Calculations on TaLiCs2O4 (Pca21) with PBE0 yield an average volume per atom of 19.8 Å³ per atom. Calculations on TaMg2N2 (P-3m1) with r2SCAN+rVV10 yield an average volume per atom of 12.4 Å³ per atom. Calculations on TcMoN (P4/nmm) with PBEsol yield an average volume per atom of 11.4 Å³ per atom. Calculations on CdBiO2I (Pnma) with HSE06+D3 yield an average volume per atom of 22.5 Å³ per atom. Calculations on Be2VTi5B10 (Amm2) with r2SCAN yield an average volume per atom of 8.7 Å³ per atom. Calculations on Zn3CdSb8 (C2) with r2SCAN yield an average volume per atom of 32.3 Å³ per atom. Calculations on Sr2LaCu3O7 (Pmmm) with r2SCAN yield an average volume per atom of 13.0 Å³ per atom. Calculations on Ti4CP3 (P63/mmc) with PBEsol yield an average volume per atom of 13.6 Å³ per atom. Calculations on L10 NiFe with r2SCAN yield an average volume per atom of 11.1 Å³ per atom. Experimentally, it has a volume of 11.49 Å³/atom (diffraction). Calculations on CuNi8F24 (Pmmm) with r2SCAN yield an average volume per atom of 11.4 Å³ per atom. With r2SCAN, we obtain for Rb3Ta3O12B2 (P-62m) an average volume per atom of 13.4 Å³ per atom. With r2SCAN, we obtain for Ta2HfC2 (Immm) an average volume per atom of 13.7 Å³ per atom. Calculations on boron nitride (P-6m2) with HSEsol yield an average volume per atom of 9.4 Å³ per atom. When BN (F-43m) is measured, the volume is 5.91 Å³/atom (diffraction). Calculations on V2TiO7 (C2/c) with r2SCAN+U yield an average volume per atom of 10.3 Å³ per atom. Calculations on Au2Li (R-3m) with r2SCAN yield an average volume per atom of 16.2 Å³ per atom. With HSE06+D3, we obtain for RuK2O2 (I4/mmm) an average volume per atom of 20.8 Å³ per atom.